Calculated properties

LiHf2N3 (C2/m, #12) / optB86b-vdW / V/N 11.3 Å³/atom
Na3NbO4 (Pmn21) / r2SCAN / V/N 15.7 Å³/atom [experiment: Na3NbO4 (C2/m): volume = 12.25 Å³/atom (300 K, diffraction)]
NaZr2N3 (Cm, #8) / r2SCAN / V/N 12.5 Å³/atom
RbIBr2 (Pnma, #62) / r2SCAN+rVV10 / V/N 36.1 Å³/atom
Si3H2Se (C2/m, #12) / r2SCAN+rVV10 / V/N 19.9 Å³/atom
Cs3Tl(TeO3)2 (Cm, #8) / HSE06 / V/N 25.8 Å³/atom
Bi2S2BrCl (P3m1, #156) / r2SCAN+D4 / V/N 29.3 Å³/atom
Cs3AuI2 (P-3m1, #164) / r2SCAN / V/N 55.3 Å³/atom
LiInI2 (R-3m, #166) / r2SCAN+rVV10 / V/N 33.4 Å³/atom
Pd2TlIn (Fm-3m, #225) / r2SCAN / V/N 18.3 Å³/atom
KGeF3 (Pnma, #62) / r2SCAN / V/N 18.4 Å³/atom
MgHg5Cd2 (Amm2), no spin / r2SCAN / V/N 23.2 Å³/atom
Cs4PtAu3 (P-6m2, #187) / r2SCAN+rVV10 / V/N 38.2 Å³/atom
TlInTe2 (Fd-3m, #227) / r2SCAN / V/N 32.3 Å³/atom [experiment: TlInTe2 (I4/mcm): volume = 32.28 Å³/atom (diffraction)]
CsLaF4 (P4/mmm, #123) / r2SCAN / V/N 19.7 Å³/atom
Pt2TlBi3 (Pm, #6) / r2SCAN / V/N 26.7 Å³/atom